Hf2RhPdSnAs in R3m; r²SCAN; G 61 GPa; Young's modulus (Y) 162 GPa
BaLa4NiS4 in Cmcm; r²SCAN; volumetric mass density 5.49 g cm⁻³; cohesive energy 5.36 eV/atom; DOS at the Fermi level 0.574 per eV per atom
Be3AsN in Pm-3m; r²SCAN; volume per atom 9 Å³ per atom
V5S8 in C2/m; r2SCAN, Reuss's bound at 300 K; Reuss bulk modulus K_R at 300 K (r2SCAN) 49.7 GPa
Sr2FeCrO5 in Pmc21; r2SCAN+U; volume per atom 13 Å³ per atom
KV15F48 in P-1; r2SCAN+U (remark: the magnetic order is undecided); net spin moment 0.4 μ_B/atom
ZnTeO4 in P4/m, (1 0 0) surface; r²SCAN; E_vac − E_VBM 7.7 eV
Ca3Sn2Sb2Te2 in P-3m1; r2SCAN+rVV10; net spin moment 0.0 μ_B/atom
Cs2AuTl2In3Ga in Imm2; r2SCAN+rVV10; volumetric mass density 7.46 g cm⁻³; cohesive energy 2.53 eV/atom; DOS at the Fermi level 0.422 per eV per atom
Zr2N2Se in Immm; HSE06; net spin moment 0.0 μ_B/atom
Zr2InCSb in R3m; r²SCAN; Wulff-shape surface energy Σγ_hkl A_hkl/ΣA_hkl 0.74 J/m²; fractional area of the dominant set of symmetry-equivalent faces on the Wulff polyhedron 53 %; flatness of the Wulff polyhedron 2.37; elongation of the Wulff shape 1; E_f of a 5 nm nanoparticle -0.520 eV/atom
chalcopyrite ZnGeSb2 in I-42d; HSEsol; computed band gap 0.6 eV
CoPtH in P4/mmm; r²SCAN; max. atomic moment 1.96 μB; net magnetization 0.00 T; absolute spin polarisation at the Fermi level 0.00 %; min(E_non-FM) − E_FM -60 meV per magnetic atom
Mg2ZnF6 in P42/mnm; HSE06; computed lowest direct bandgap 8.27 eV
Li3Cd28VSe32 in P-42m; r²SCAN; computed band gap 0.7 eV
BaAl4S7 in Pmn21; r²SCAN; volume per atom 23 Å³ per atom [experiment: volume = 22.61 Å³/atom (293 K, diffraction)]